First-principles data

formula	space group	theory	remark	magnetization M [μB per atom]	experiment
Mn2FeAsO6	P2_1/c	DFT-r2SCAN	-	0.5	-
SrCr2O7	P42/nmc	r2SCAN+U	-	0.0	-
L12 TaIr3	Pm-3m	DFT-r2SCAN	-	0.0	-
LiNi3AlO5	Cm	r2SCAN+U	-	0.0	-
K2NaH2IO6·4H2O	P-1	DFT-r2SCAN	-	0.0	-
MnCo3Ge2	P-3m1	DFT-r2SCAN	-	1.0	-
dolomite CaMg(CO3)2	R-3	r2SCAN+rVV10	-	0.0	-
CdAsP	I2_12_12_1	r2SCANh	-	0.0	-
Mg14ZnGa	P-6m2	DFT-r2SCAN	-	0.0	-
AgCdInPo3	Cm	r2SCAN+rVV10	-	0.0	-
In2AlPS3	Cm	r2SCAN+rVV10	-	0.0	-
ScTiN2	R-3m	DFT-r2SCAN	-	0.0	-
YCo9Si4	I4/mcm	DFT-r2SCAN	-	0.7	saturation moment per atom 0.1143 μB (polycrystal, 2 K, magnetisation)
Na2SO4	Cmcm	DFT-r2SCAN	-	0.0	-
orthorhombic YFeO3	-	DFT-r2SCAN	-	0.0	-
TiAuAl	P6_3/mmc	DFT-r2SCAN	-	0.0	-
LiCa2Si2	P4/mbm	DFT-r2SCAN	-	0.0	-
kurnakovite (MgB3O3(OH)5·5H2O)	-	r2SCAN+rVV10	-	0.0	-
Cs2MoI6	Fm-3m	r2SCAN+rVV10	-	0.2	-
Rb2CoPd2S4	Fmmm	DFT-HSE06	the magnetic order is undecided	0.0	-
RbNbF6	R-3	DFT-r2SCAN	-	0.0	-
Ti4AlSb2	I4/mcm	DFT-r2SCAN	the magnetic order is undecided	0.5	-
Ti3SnN	Cmcm	DFT-r2SCAN	-	0.0	-
AcNiZn2	Cmcm	DFT-r2SCAN	-	0.0	-
CaF2-type UN2	-	DFT-r2SCAN	-	0.0	-
Sm3Co2Ge3	Cmcm	DFT-r2SCAN	4f moments left out	0.0	-
Cu2Al6O5(BO3)4	Cm	DFT-r2SCAN	-	0.0	-
CaRh5P3	Cmcm	DFT-r2SCAN	-	0.0	-
SrO2	Immm	r2SCANh	-	0.0	-
KAg9Zn2	I4_1/amd	DFT-r2SCAN	-	0.0	-
LiBiGe3Te5	R3m	r2SCAN+D4	-	0.0	-
Fe6Co	R-3m	DFT-r2SCAN	-	2.5	-